Computed values

Crystal & Space group & Case & Theory & Remark & Result & lab value \\
\hline
orthorhombic O5 Sb1 Ta1 & Amm2 & - & GGA-PBEsol & - & conduction-band effective mass 0.47 m₀ & - \\
Fe2CoPd & R3m & - & GGA-PBE & - & magnetic moment 1.9 Bohr magnetons per atom & - \\
tetragonal O5 Sn1 W1 & I4mm & - & vdW-DF-cx & - & conduction-band effective mass 0.87 m₀ & - \\
zinc-blende GaP & F-43m & -1% biaxial strain in the (110) plane & DFT-LDA & - & orientationally averaged effective hole mass (harmonic average) 0.204 m₀; strain energy per atom 2.436 meV atom⁻¹; average in-plane stress (tensile positive) -2.002 GPa & unstrained GaP (F-43m): hole mass = 0.67 m_e (300 K) \\
tetragonal Mo1 O9 W2 & P4/mmm & 2.5 GPa & GGA-PBE & - & lattice parameter a 3.816 Å; c lattice constant 11.45 Å; ρ 6.054 g/cm³; mean nearest-neighbour (NN) spacing 1.907 Å; smallest first-neighbour distance of oxygen 1.902 Å; longest O–X distance (X = first-shell neighbor) 1.912 Å & - \\
Cs2ScInI6 & Fm-3m & - & DFT-LDA & doubtful: it includes the strain energy of another functional's geometry & formation energy from the elements -1.6 eV atom⁻¹ & - \\
tetragonal Pt1 Ru1 Si2 Ti1 & I$\bar{4}$m2 & - & PET-OMat-S (machine-learned potential) & - & G$_{Hill}$ 63.85 GPa; isotropic Young's modulus in the Voigt–Reuss–Hill (VRH) scheme 171.5 GPa; second-order elastic constant C$_{11}$ 263.9 GPa; second-order elastic constant C$_{12}$ 153.7 GPa; second-order elastic constant C$_{13}$ 120.9 GPa; second-order elastic constant C$_{33}$ 318.4 GPa & - \\
hexagonal As1 Mn2 N1 & P$\bar{6}$m2 & - & r²SCAN & doubtful: it includes the strain energy of another functional's geometry & formation energy from the elements 0.0 eV atom⁻¹ & - \\
B1 barium sulfide & - & - & GGA-PBE & - & incompressibility 41 GPa & bulk modulus = 55.1 GPa (high-pressure X-ray diffraction) \\
cubic Co2 Ge1 Zn1 & Fm$\bar{3}$m & - & r²SCAN & - & electronic DOS in a window of about ±0.2 eV centered on the Fermi energy 0.500 states/eV per atom; average Fermi velocity 5.006 10⁵ m/s; spin polarization ratio near the Fermi energy 29.91 %; maximum spin magnetic moment on a single atom 0.553 Bohr magnetons & - \\
rhombohedral ordered Mg$_{0.5}$Zn$_{0.5}$SnO$_3$ & R3 & - & SevenNet-l3i5 (machine-learned potential) & - & G$_{Hill}$ 56.44 GPa; isotropic Young's modulus in the Voigt–Reuss–Hill (VRH) scheme 149.4 GPa; second-order elastic constant C$_{11}$ 264.6 GPa; second-order elastic constant C$_{12}$ 122.8 GPa; second-order elastic constant C$_{13}$ 79.09 GPa; second-order elastic constant C$_{33}$ 202.5 GPa & - \\
TaNb2N3 & Cmcm & Cmcm order with 33% unlike pairs & LAK & - & electronic DOS in a window of about ±0.4 eV centered on the Fermi energy 0.154 states/eV per atom & - \\
orthorhombic Bi1 Cl2 N2 Sb1 & Cmmm & 4.5 GPa & GGA-PBE & - & longest N–X distance (X = first-shell neighbor) 2.260 Å; volume strain ε$_V$ -5.496 % & - \\
trigonal ordered WSnS$_{2.5}$Te$_{1.5}$ & P3m1 & under biaxial strain of -1% in the (0001) plane & rev-vdW-DF2 & - & electronic DOS in a window of about ±0.4 eV centered on the Fermi energy 0.282 states/eV per atom; strain energy per atom 2.318 meV atom⁻¹; average in-plane stress (tensile positive) -1.644 GPa & - \\
orthorhombic ordered Mg$_{0.75}$Zn$_{0.25}$O & Cmmm & [010] axis strained uniaxially by -2.4% & GGA-PBE & - & lowest zone-centre optic mode frequency (negative when imaginary) 138.6 cm-1 & - \\
monoclinic ordered PtGe$_{0.4}$Si$_{0.6}$ & C2/m & - & MACE-MPA-0 (machine-learned potential) & - & formation energy from the elements -0.4 eV atom⁻¹ & - \\
HfW2MoN4 & P-3m1 & +2.4% biaxial strain in the (11-20) plane & r²SCAN & - & electronic DOS in a window of about ±0.2 eV centered on the Fermi energy 0.362 states/eV per atom; strain energy per atom 26.05 meV atom⁻¹; average in-plane stress (tensile positive) 16.36 GPa & - \\
trigonal Mg1 S6 Zn5 & P3m1 & - & GGA-PBEsol & - & conduction-band effective mass 0.18 m₀ & - \\
tetragonal Bi1 Ca2 Nb1 O6 & P4/mmm & - & r²SCAN & doubtful: it includes the strain energy of another functional's geometry & formation energy from the elements -2.3 eV atom⁻¹ & - \\
cubic zirconium diselenide (ZrSe$_2$) & Fm$\bar{3}$m & - & DFT-LDA & doubtful & electronic DOS in a window of about ±0.2 eV centered on the Fermi energy 0.558 states/eV per atom & - \\
CdZnO2 & P-4m2 & +3% shear strain between [110] and [001] & WC & - & lowest zone-centre optic mode frequency (negative when imaginary) 89.07 cm-1 & - \\
monoclinic Ge1 N4 Si2 & P2$_1$/m & (001) in-plane biaxial strain of +1.6%, no out-of-plane cell relaxation & GGA-PBE & - & theoretical electronic band gap 3.2 eV & - \\
monoclinic Ir2 Ni6 Si3 Ta1 & Pm & - & PET-OMat-S (machine-learned potential) & without LO-TO splitting & highest-frequency Γ mode without LO–TO splitting 403 cm-1 & - \\
cubic lutetium pyrogermanate & - & - & r²SCAN+rVV10 & - & formation energy from the elements -2.9 eV atom⁻¹ & - \\
orthorhombic Ba2 O6 Sc1 Ta1 & Amm2 & [010] axis strained uniaxially by +1% & GGA-PBEsol & - & conduction-band effective mass 0.80 m₀ & - \\
Rb4KNaAu2O2 & P4/mmm & - & GGA-PBEsol & - & conduction-band effective mass 0.33 m₀ & - \\
rhombohedral ordered Sn$_{0.4375}$Si$_{0.5625}$ & R3m & under biaxial strain of -4.5% in the (0001) plane & GGA-PBEsol & - & strain energy per atom 41.98 meV atom⁻¹; average in-plane stress (tensile positive) -5.875 GPa & - \\
cubic nickel bismuthide (NiBi) & Fm$\bar{3}$m & - & r²SCAN & - & electronic DOS in a window of about ±0.2 eV centered on the Fermi energy 0.628 states/eV per atom; average Fermi velocity 8.937 10⁵ m/s & - \\
orthorhombic scandium niobate (ScNbO$_4$) & Cmmm & - & r²SCAN & - & volume per atom 12 A^3/atom & - \\
MnHfPTe2 & - & sheet & GGA-PBE & - & electronic DOS in a window of about ±0.2 eV centered on the Fermi energy 0.426 states/eV per atom; maximum spin magnetic moment on a single atom 3.248 Bohr magnetons & - \\
trigonal ordered Sn$_{0.5}$Si$_{0.5}$C & P3m1 & ordered, space group P3m1, 38% unlike pairs & PET-OMat-S (machine-learned potential) & - & formation energy from the elements 0.4 eV atom⁻¹ & - \\
orthorhombic Pd1 Rb2 Te2 & Immm & under biaxial strain of +1.5% in the (001) plane & DFT-LDA & - & strain energy per atom 2.821 meV atom⁻¹; average in-plane stress (tensile positive) 0.995 GPa & - \\